Simulation summary

crystal	space group	system	theory	remark	result	experimental value
monoclinic copper titanate (CuTiO3)	Cc, No. 9	-	r2SCAN+U	-	volume per atom 10 Å3/atom	-
rhombohedral manganese iron titanium oxide MnFe2TiO6	R3, No. 146	-	r2SCAN+U	-	bulk modulus B0 194 GPa	-
CaPt4Sn12	Im-3	-	r2SCAN, from the optical spectrum	-	ħω_p (Drude) 3.19 eV	-
anatase hafnium dioxide	-	-	HSE06	-	computed smallest direct gap 6.39 eV; ρ_calc 8.30 g/cm³; energy above the lowest-energy combination of other phases 9 meV per atom	HfO2 (monoclinic, P21/c): smallest direct gap 5.61 eV (powder, 300 K, diffuse reflectance); HfO2 (tetragonal, P42/nmc): density 10.1 g/cm³
monoclinic Bi3Al2GaInAs	Cm, No. 8	-	r2SCAN	-	ρ_calc 6.28 g/cm³; energy above the lowest-energy combination of other phases 85 meV per atom; atomisation energy per atom 2.87 eV per atom; D(EF) 0.01 per eV per atom	-
orthorhombic titania (TiO2)	Pbcn, No. 60	(010) slab	r2SCAN	-	E_surf 1.2 J m-2	TiO2 (rutile, P42/mnm): mean surface energy 2.2 J/m² (surface enthalpy)
cubic Au3AsS3	P-43m, No. 215	-	strained cells' stresses (r2SCAN+rVV10)	-	longitudinal elastic constant cl (input to AMSET) 28 GPa	-
rhombohedral Ti2B2N	R-3m, No. 166	-	r2SCAN	-	ρ_calc 4.88 g/cm³; atomisation energy per atom 6.68 eV per atom; D(EF) 0.336 per eV per atom	-
Nb4NiP	P4/mcc	-	r2SCAN+rVV10	-	magnetic moment 0.0 Bohr magnetons per atom	-
ramsdellite MnO2	Pnma	-	r2SCAN+U	-	magnetic moment 0.0 Bohr magnetons per atom	-
triclinic magnesium titanium oxide Mg2Ti3O8	P-1, No. 2	-	PBE0	without LO-TO splitting	maximum zone-center phonon frequency (no LO-TO splitting) 815 cm^-1	-
pyrite-type platinum pernitride	-	temperature: 600, bands: hse06, carriers: electrons, doping: 21	phonons at Γ and the response to a field (r2SCAN)	-	static dielectric constant εs (AMSET input) 19.2; effective polar phonon frequency in energy units 54 meV	-
monoclinic cesium mercury tin telluride Cs2HgSnTe4	C2/c, No. 15	-	r2SCAN+rVV10	-	modulus of rigidity (G) 5 GPa; E 15 GPa	-
monoclinic ZnHgBiBF4	C2, No. 5	-	r2SCAN	-	magnetic moment 0.0 Bohr magnetons per atom	-
monoclinic bismuth niobate (BiNbO4)	C2/c, No. 15	-	HSE06	-	volume per atom 13 Å3/atom	BiNbO4 (P-1): volume 13.55 Å³/atom (diffraction)
orthorhombic Gd-Mn-Ni-Cu compound Gd2Mn2Ni5Cu3	Cmcm, No. 63	-	r2SCAN	-	ΔEf -0.3 eV per atom	-
orthorhombic calcium metatantalate (CaTa2O6)	Pmn2_1, No. 31	-	r2SCANh	-	ΔEf -3.2 eV per atom	-
cubic indium monosulfide (InS)	Fm-3m, No. 225	-	r2SCAN	-	magnetic moment 0.0 Bohr magnetons per atom	-
orthorhombic tricobalt phosphide (Co3P)	Cmcm, No. 63	-	r2SCAN	-	magnetic moment 0.7 Bohr magnetons per atom	-
orthorhombic potassium barium titanium oxide K2BaTiO4	Pnma, No. 62	temperature: 300	Boltzmann equation in PET-MAD, on a structure that the potential relaxed and DFT didn't	-	direction-averaged lattice thermal conductivity at 300 K from the phonon BTE with a machine-learning interatomic potential 1.99 W/m-K; lattice contribution to the thermal conductivity at 300 K, maximum over all directions (Boltzmann transport, machine-learnt potential) 3.34 W/m-K; lowest directional lattice thermal conductivity at 300 K from the Boltzmann transport equation with a machine-learning interatomic potential 1.16 W/m-K; MLIP-based Boltzmann-transport lattice thermal conductivity anisotropy (highest/lowest direction) at 300 K 2.88; orientation-averaged phonon thermal conductivity at 300 K excluding phonon-isotope scattering (BTE with MLIP force constants) 1.99 W/m-K; average phonon broadening relative to mode frequency at 300 K from the BTE with a machine-learning force field 3.84 %	-
CaFe2O4-type Co2CaO4	-	temperature: 300	r2SCAN+rVV10	-	lattice thermal conductivity κL in the c direction at 300 K from the phonon BTE with the r2SCAN functional 22.77 W/m-K	-
(11-2) monoclinic FeMgPrCaO6 surface	P2_1, No. 4	-	r2SCAN	may be polar	E_surf 1.3 J m-2	-
tetragonal ordered CdGe0.75Si0.25As2	P-4, No. 81	-	r2SCAN+rVV10	-	bulk modulus B0 66 GPa	-
hexagonal Sc-Zr compound ScZr2	P6_3/mmc, No. 194	-	r2SCAN	the magnetic order is undecided	magnetic moment 0.0 Bohr magnetons per atom	-